First-principles data

At the r2SCAN meta-GGA level, tetragonal Li5CSe2 (I4/m) shows a volume of 16.5 Å³ per atom.
According to r2SCAN meta-GGA, orthorhombic magnesium fluorozirconate (Cmcm) has a volume of 17.3 Å³ per atom.
At the r2SCAN meta-GGA level, monoclinic TlYF6 (P2_1/m) shows a volume of 12.2 Å³ per atom.
At the r2SCAN meta-GGA level, cubic CaYNi4 (F-43m) shows a volume of 15.0 Å³ per atom.
At the GGA-PBE level, cubic CsCr2Cl6 (Fd-3m) shows a volume of 28.3 Å³ per atom.
Experimentally, Cd(OH)2 (Cm) has a volume of 9.85 Å³/atom (diffraction). At the r²SCAN+D4 level, orthorhombic cadmium(II) hydroxide (Pna2_1) shows a volume of 9.9 Å³ per atom.
At the r²SCAN+U level, monoclinic Na2NiF5 (C2/c) shows a volume of 12.6 Å³ per atom.
According to GGA-PBE, K4CaSb2 (R-3m) has a volume of 50.5 Å³ per atom.
According to r²SCAN+rVV10, half-Heusler ScPdBi has a volume of 22.3 Å³ per atom.
At the r2SCAN meta-GGA level, hexagonal ScRhP (P-62m) shows a volume of 15.1 Å³ per atom.
As measured, VP2O7 (P21) has a volume of 12.38 Å³/atom (diffraction). At the r²SCAN+U level, VP2O7 (P1) shows a volume of 10.7 Å³ per atom.
At the HSE06 hybrid DFT level, TiVF6 (Fm-3m) shows a volume of 15.1 Å³ per atom.